compound & symmetry & case & functional & result & measured \\
\hline
Ba2CaCu2HgO6 (Hg1212) & - & - & r2SCAN & calculated min. direct gap 1.14 eV & - \\
MnCo3Si4 & R3 & - & r2SCAN & highest magnetic moment on any atom 0.61 μB; saturation magnetisation μ_0M_s 0.27 T; absolute value of the spin polarization at EF 41 %; lowest energy among non-FM spin configurations, referenced to FM 26 meV per magnetic atom & - \\
Bi2MgO6 & P-31m & - & Boltzmann equation in r²SCAN & Wigner coherence term as a fraction of the total lattice thermal conductivity at 300 K (r2SCAN, Boltzmann transport) 4.04 %; highest-to-lowest directional ratio of lattice thermal conductivity κl at 300 K obtained by solving the BTE with r2SCAN force constants 1.57; lattice thermal conductivity along the least conductive direction at 300 K (BTE, r2SCAN) 4.93 W/m·K; mean phonon Γ/ω at 300 K (r2SCAN BTE) 2.50 %; isotropic average of the lattice thermal conductivity at 300 K at the r2SCAN level 6.81 W/m·K & - \\
Cu2HgSiSeS3 & Cm & gap: own, wavelength: 589, thickness: 500 & r2SCAN & calculated energy of the absorption threshold above the fundamental gap 0.06 eV; calculated Kane energy EP of the lowest direct interband transition 0.93 eV; real part of the complex refractive index at 589 nm 3.06; birefringence Δn at 589 nm 0.197 & - \\
AgZn2InTe4 & I-42m & - & HSE06 with spin-orbit coupling where it matters, at 300 K & n-type DOS effective mass md* at the HSE06 level 0.10 m₀ & - \\
Hg2BeTe3 & Cc & (33-1) facet & r²SCAN+rVV10 & specific surface energy 0.3 J/m^2 & - \\
Mg2HgCdTe4 & I-42m & - & r²SCAN+rVV10 & formation energy from the elements -0.7 eV/atom & - \\
NaAlP2S6 & Fdd2 & - & r²SCAN+rVV10 & atomic volume 23 Å^3/atom & - \\
Mg3MnTe4 & P-3m1 & - & r2SCAN & highest magnetic moment on any atom 4.48 μB; saturation magnetisation μ_0M_s 0.00 T; lowest energy among non-FM spin configurations, referenced to FM -6 meV per magnetic atom & - \\
Ba2Bi2O2Te3 & C2/m & gap: HSE06, wavelength: 1550, thickness: 500 & r2SCAN & calculated Kane energy EP of the lowest direct interband transition 1.61 eV & - \\
Sc3IrO6 & R-3 & - & HSE06 & calculated energy gap 3.9 eV & - \\
Ti3N2 & R-3c & - & phonons alone in r²SCAN, at 300 K & electron λ_mfp (300 K, r2SCAN, any SOC correction applied) 4.9 nm; resistivity due to phonon scattering at 300 K, calculated with the r2SCAN functional and any correction for spin-orbit interaction 44.70 μΩ-cm & - \\
CdIn2SnAs4 & I-42m & - & r2SCAN & bulk modulus B 56 GPa & - \\
Hf2Pt3Zn & P4mm & (111) facet & r2SCAN & specific surface energy 1.7 J/m^2 & - \\
ThAl2 & Fd-3m & (311) facet & r2SCAN & electron work function 3.7 eV & - \\
Ga3S & R-3m & - & r²SCAN+rVV10, from the optical spectrum & free-carrier plasma energy 6.99 eV & - \\
AlBN2 & Pmc21 & - & Boltzmann equation in the hybrid HSE06 & relative coherence contribution to the lattice thermal conductivity at 300 K (BTE, HSE06) 0.29 %; ratio of maximum to minimum directional lattice thermal conductivity at 300 K from the Boltzmann transport equation with HSE06 1.06; κL along the lowest-κ direction at 300 K (HSE06, BTE) 75.80 W/m·K; average fractional linewidth Γ/ω at T = 300 K from the HSE06 phonon BTE 0.56 %; κl,avg (HSE06, T = 300 K) 78.5 W/m·K & - \\
MgIn2N2 & R-3m & - & r²SCAN, harmonic & r2SCAN wavenumber of the lowest Γ-point optical phonon (negative when imaginary) 78 cm^-1; largest vibrational wavenumber at the Brillouin-zone centre (r2SCAN, LO shift omitted) 539 cm^-1; min. cell-doubling phonon freq. (r2SCAN, imaginary as negative) 43 cm^-1; most negative vibrational frequency with the r2SCAN meta-GGA (0 if all frequencies are real) 0 cm^-1; upper limit of the r2SCAN phonon spectrum 570 cm^-1; average phonon frequency ⟨ω⟩ calculated with r2SCAN 287 cm^-1 & - \\
AgCd2GaTe4 & I-42m & temperature: 900, bands: hse06, carriers: holes, doping: 19 & r²SCAN's bands fitted to HSE06's (with spin-orbit coupling) & HSE06+SOC band gap of the bands used 1.31 eV & - \\
NbRhSi & Pnma & - & r2SCAN & atomic volume 15 Å^3/atom & volume 14.48 Å³/atom (diffraction) \\
chalcopyrite-type ZnGeP2 & - & - & HSE06, on the structure from r²SCAN+rVV10, of the electrons alone, at long wavelengths & refractive index from the HSE06 hybrid functional 3.104; HSE06-calculated refractive-index anisotropy Δn 0.032 & refractive index 3.09 (chalcopyrite), size of the birefringence 0.04 (chalcopyrite, approximate) \\
Fe2Be & I4/mcm & (310) facet & r2SCAN & specific surface energy 2.6 J/m^2 & - \\
Na2AuP & Cmcm & - & AMSET without the carriers' screening of phonons (r²SCAN's bands fitted to HSE06's, with spin-orbit coupling) & fraction of electron scattering due to polar phonons in the pure crystal at 600 K 97 %; AMSET peak σS² along the most favourable axis divided by σS² along the least favourable axis at equal n-type doping and 600 K 10.1; maximum n-type power factor along the best axis at 600 K (AMSET) 35.2 μW/(cm K²); n-type electrical conductivity from AMSET at a carrier density of 10¹⁹ cm⁻³ and T = 600 K 120 S/cm; electron mobility at n = 10¹⁹ cm⁻³ and 600 K (AMSET) 75 cm²/(V s) & - \\
KY(SeO3)2 & Pnma & (100) facet & r2SCAN & specific surface energy 0.4 J/m^2 & - \\